Simulation summary

- ordered Si₂.₂₅Ge₀.₇₅N₄ [P1]: HSE06 calculated max. energy gap near E_F 5.621 eV, calculated E_LUMO − E_HOMO 5.621 eV
- rock-salt yttrium antimonide [Fm3̄m], neutral Va_Y defect, 32-atom cell, Y-rich: GGA-PBEsol formation energy E_f 4.81 eV
- magnesium oxide [Fm3̄m]: rev-vdW-DF2 volume 9.7 Å³/atom; vs experiment: volume 9.34 Å³/atom (diffraction)
- cubic rubidium hexabromostannate, (111)-oriented surface, 19.1 Å film: LDA electron affinity χ 5.29 eV
- Al₃NPSb [Cm], (010)-oriented surface, 7.3 Å film: GGA-PBEsol E_surf 0.63 J m-2
- SnGe5N8 [Pm]: revPBE (remark: doubtful: it includes the strain energy of another functional's geometry) heat of formation 0.25 eV/atom
- MnPtAs [F4̄3m], (110)-oriented surface, 10.5 Å film: GGA-PBEsol magnetization M 1.34 μB per atom
- ordered SnSe₀.₅Te₀.₅ [R3̄m], (112̄0)-oriented surface, 4.3 Å film: GGA-PBEsol electron affinity χ 3.74 eV
- PdAu [P-6m2]: PET-OMat-S (machine-learned potential) volume 16.6 Å³/atom
- K4HgP2 [R-3m], (11-20) surface, 14.0 Å film: GGA-PBEsol electron affinity χ 2.24 eV
- wurtzite zinc selenide [P6₃mc], (101̄0)-oriented surface, 10.5 Å film: r²SCAN VBM depth below vacuum 5.93 eV; vs experiment: ZnSe (F-43m): ionisation energy 6.76 eV
- Sc₃In₅BAl₃N₁₂ [P31m]: GGA-PBEsol effective mass of electrons 0.18 m0
- Ag₃Zn₃CdSn [Pmm2], Ga_Sn defect, 1 in 4: PET-OMat-S (machine-learned potential) substitutional energy 0.10 eV
- ScCu₃ [I4/mmm], (100)-oriented surface, 5.9 Å film: PET-OMat-S (machine-learned potential) E_surf 1.37 J m-2
- B1 zinc oxide, (001)-oriented surface, 4.3 Å film: PW91 calculated minimum direct band gap 2.345 eV; vs experiment: bulk ZnO (P63mc): band gap 3.37 eV (powder, 10 K, photoluminescence)
- NbSn₂S₆ [P3̄m1], Se_S defect (site 1 of 3), 1 in 24: rVV10 substitutional energy 0.43 eV